DFT results

- Ag₅NiRh₄ (P3m1): HSE06 hybrid DFT (remark: doubtful: it includes the strain energy of another functional's geometry) formation enthalpy 0.14 eV per atom
- Fe₂O₂ScY₅ (Amm2): HSE06 hybrid DFT (remark: doubtful: the cell isn't fully relaxed) DOS within ~0.2 eV of EF 0.478 states/eV per atom, spin polarization near the Fermi level 23.86 %, maximum local spin moment 3.283 μB
- TiMoGe (Pnma), +1% uniaxial strain along [010]: PET-OMat-S (machine-learned potential) V/N 16.0 Å³ per atom
- Ba₄Br₅Sb (C2/m): r2SCAN meta-GGA formation enthalpy -2.30 eV per atom
- NbF5 (P4/n): DD-r2SCANH computed band gap Eg 10.22 eV
- Cd₅S₂Se₃SnTe (Cm): MACE-MPA-0 (machine-learned potential) V/N 24.4 Å³ per atom
- SrBF5 (Pmn21): rSCAN computed min. direct gap 8.736 eV
- Pt5S8Se2 (P-3m1), +3% uniaxial strain along [1-100]: HSE06+D3 V/N 19.0 Å³ per atom
- WRu2Co (R-3m): PET-OMat-S (machine-learned potential) isotropic shear modulus μ (Hill approximation) 113.2 GPa, Young's modulus (Voigt–Reuss–Hill average) 293.8 GPa, C11 409.6 GPa, C12 176.0 GPa, C13 143.3 GPa, C33 428.8 GPa
- Au₂Ta₃V (P1): r2SCAN meta-GGA DOS within ~0.2 eV of EF 0.680 states/eV per atom
- BiRbSn (P6₃mc): SevenNet-0 (machine-learned potential) V/N 43.4 Å³ per atom
- CdMn₂O₄ (Imma): MS1 magnetic moment 0.29 μ_B/atom
- Be2Hg2ZnTe5 (I-4m2): mTASK computed min. direct gap 1.428 eV
- Au₅MgP (P4/mmm): DFT (PBEsol) formation enthalpy -0.16 eV per atom
- Al₃Co₂Ti₃ (P6̄2m): vdW-DF3-opt2 V/N 14.4 Å³ per atom
- Ni₃Pb₄Pt₂ (P3m1), P = 9 GPa: HSEsol DOS within ~0.2 eV of EF 0.335 states/eV per atom
- HfSe₁₂Zr₃ (Cm): r2SCAN+D3(BJ) CBM effective mass 0.42 m_0
- Au₃Ga₃Se₄Te₂, two-dimensional structure: r2SCAN meta-GGA DOS within ~0.2 eV of EF 0.230 states/eV per atom
- Co2Al3 (I4/mmm), at 1.5 GPa: DFT (PBEsol) relative volume change -0.920 %
- Y3PdNiCuSi3 (P-6): r2SCAN meta-GGA DOS within ~0.2 eV of EF 0.283 states/eV per atom, isotropic shear modulus μ (Hill approximation) 59.32 GPa, Young's modulus (Voigt–Reuss–Hill average) 151.3 GPa, C11 170.2 GPa, C12 70.50 GPa, C13 84.69 GPa
- NaCl-type LaSb: HSE06 hybrid DFT (remark: doubtful: it includes the strain energy of another functional's geometry) formation enthalpy -1.51 eV per atom [experiment: formation enthalpy -261.1 kJ/mol, or -1.353 eV/atom (300 K, direct-reaction isoperibol calorimetry)]
- Ba₂NbO₄ (I4/mmm): HSE06 hybrid DFT DOS within ~0.2 eV of EF 0.263 states/eV per atom
- P₄S₉ (P2₁/c), uniaxially strained by +2% along [100], zero transverse strain: r2SCAN+D4 (remark: doubtful) hole effective mass (harmonic mean over directions) 3.125 m_0
- AlGe₂InO₇ (C2/m): DFT (PBEsol) average distance from the Al site to its 6 nearest neighbors 1.941 Å